First-principles data

orthorhombic Al₄GeSnO₁₀ in Amm2
functional: rigid-ion Morse (force field)
cell volume per atom: 10 Å³ per atom

monoclinic Sr₂Sb₂O₂S₃ in C2/m, +2.4% (001) biaxial strain, out-of-plane dimension fixed
functional: MACE-MPA-0 (machine-learned potential)
total energy per atom referenced to zero strain: 8.395 meV atom⁻¹
average in-plane stress (σ_xx + σ_yy)/2 (tensile > 0): 2.353 GPa

trigonal MgPb₂S₃ in P3m1
functional: PBEsol
cell volume per atom: 29 Å³ per atom

trigonal LiRuF₆ in P312, +3% (112̄0) biaxial strain, out-of-plane dimension fixed
functional: HSE06
largest single-site spin moment (m_max): 1.895 μB
total energy per atom referenced to zero strain: 4.256 meV atom⁻¹
average in-plane stress (σ_xx + σ_yy)/2 (tensile > 0): 1.649 GPa

S in Cmcm
functional: B1WC
calculated smallest direct gap: 2.223 eV

rhombohedral Zn₅S₃Se₂ in R3̄m
functional: r²SCAN
DOS within ~0.2 eV of E_F: 0.114 states/eV per atom

trigonal Al₂NP in P3m1
functional: PET-OMat-S (machine-learned potential)
remark: without LO-TO splitting
top zone-centre optical mode: 628 cm⁻¹

rhombohedral Sn₂Ge₂SSe₃ in R3m, uniaxially strained by +1.5% along [112̄0]
functional: TPSSh
calculated smallest direct gap: 0.554 eV

NbTeS4 in C2/m
functional: HSE06+D3(BJ)
remark: doubtful: the cell and its end members may not have kept one structure
TeS₂–NbS₂ mixing energy (C2 endmembers as reference): 106.7 meV atom⁻¹

cubic Ti₇Ge in Pm3̄
functional: PBEsol
softest optical mode frequency at q = 0 (negative if unstable): 90.46 cm⁻¹

monoclinic Mg₆SSe₂Te₃ in Pm
functional: HISS
calculated smallest direct gap: 3.205 eV

Sr2SSe in P4/mmm, -1.5% biaxial strain in the (110) plane
functional: HSE06
calculated band gap: 3.2 eV

Al2CTe in I-42d
functional: PBEsol
remark: doubtful
mean electronic dielectric constant ε_∞: 9.579
orientation-averaged phonon thermal conductivity at 300 K: 17.65 W/mK
κ_L perpendicular to c at 300 K: 17.79 W/mK
phonon thermal conductivity along the c-axis at 300 K: 17.38 W/mK
isotopically pure lattice thermal conductivity κ_pure at 300 K, averaged over x, y and z: 18.88 W/mK
long-wavelength refractive index n_∞ averaged over polarisation directions: 3.095

rhombohedral Pb₂Zn₃Se₄Te in R3m
functional: SevenNet-0 (machine-learned potential)
cell volume per atom: 30 Å³ per atom

tetragonal BeAg₂GeS₄ in I4̄
functional: LDA
remark: doubtful: it includes the strain energy of another functional's geometry
enthalpy of formation: -0.5 eV atom⁻¹

CaH4O2BrCl in Imm2
functional: HSE06
cell volume per atom: 18 Å³ per atom

Ti2NiAg in P4/mmm, on the lattice of Sc2NiAg
functional: HSE06
magnetization M: 0.9 μB per atom

orthorhombic Sc₆InN₇ in Immm
functional: r²SCAN
remark: without LO-TO splitting
top zone-centre optical mode: 657 cm⁻¹

monoclinic Cd₃S₂Se in C2/c
functional: HSE06
calculated band gap: 0.7 eV

ZrTa2VSi2 in Cm
functional: r²SCAN
DOS within ~0.2 eV of E_F: 0.689 states/eV per atom
product of resistivity and electron mean free path, averaged over directions: 13.08 10⁻¹⁶ Ω m²

scheelite-type barium tungsten oxide, under biaxial strain of -2% in the (001) plane
functional: optB88-vdW
total energy per atom referenced to zero strain: 5.169 meV atom⁻¹
average in-plane stress (σ_xx + σ_yy)/2 (tensile > 0): -2.513 GPa

tetragonal Sr₄ZnAu in P4/mmm
functional: PBEsol
cell volume per atom: 37 Å³ per atom

rhombohedral WMoO₆ in R3m, uniaxially strained by -1% along [0001]
functional: mBEEF
total energy per atom referenced to zero strain: 0.706 meV atom⁻¹
uniaxial stress (+ tensile, − compressive): -1.372 GPa

2H-NbS2 in P63/mmc
functional: GFN1-xTB (tight binding)
remark: doubtful: it relaxed to a cell whose proportions differ from the given one's by over 8%; without LO-TO splitting
top zone-centre optical mode: 354 cm⁻¹
experimental value: NbS2 (3-layer polytype, R3m): highest zone-centre phonon = 450 cm⁻¹ (Raman spectroscopy)